First-principles data

According to GGA-PBEsol, ordered Cd0.875Hg0.125S (P3m1, #156) has a hole conductivity effective mass (directional harmonic mean) of 0.321 mₑ, a GH of 17.13 GPa, a VRH Young's modulus of 47.00 GPa, an elastic modulus C11 of 85.47 GPa and an elastic modulus C12 of 52.49 GPa.
According to r²SCAN, HfPtSi (Imm2) has a frequency of the lowest Γ-point optical mode (negative values denote imaginary frequencies) of 86.67 cm^-1.
At the r²SCAN level, TaLiNa2O4 (Cm, #8) (remark: doubtful) shows an electron effective mass m* of 1.11 mₑ.
At the PET-OMat-S+D3(BJ) (machine-learned potential) level, rutile SnO2 (P4_2/mnm, #136) (biaxial ε∥ = -0.75%, (100) plane) shows an average κL at 300 K of 38.61 W/(m·K), a phonon thermal conductivity perpendicular to the c-axis at 300 K of 31.98 W/(m·K), a lattice thermal conductivity κL along c at 300 K of 51.86 W/(m·K) and a directionally averaged lattice thermal conductivity at 300 K without isotope scattering of 40.81 W/(m·K). In the lab, unstrained SnO2 (P42/mnm) shows a thermal conductivity of 30.3 W/(m K) (ceramic, 311 K, 98% SnO2, bulk density 6.62 g/cm3) and a thermal conductivity of 98 W/(m K) (along c, 300 K). In the lab, unstrained SnO2 (rutile, P42/mnm) shows a thermal conductivity of 55 W/(m K) (in the basal plane).
At the LDA level, Ga3BN4 (P-43m) shows a Γ-point frequency of the computational cell's topmost phonon branch of 751.6 cm^-1.
At the GAM level, PbTe (P63/mmc) (+1.6% uniaxial strain along [11-20], other dimensions held) (remark: without LO-TO splitting) shows a highest phonon wavenumber at q = 0 (without LO–TO splitting) of 93 cm^-1. In the lab, unstrained PbTe (Fm-3m) shows a highest zone-centre phonon of 31.69 cm⁻¹ (300 K, zone-centre TO phonon).
At the r²SCAN level, Al4Ga2Sr (Cmmm, #65) shows a near-Fermi-level density of states (DOS, window half-width ≈ 0.2 eV) of 0.443 states/eV per atom.
At the r2SCAN+SOC level, ordered Ge0.625Si0.375 (Pm, #6) shows a calculated Eg of 0.40 eV.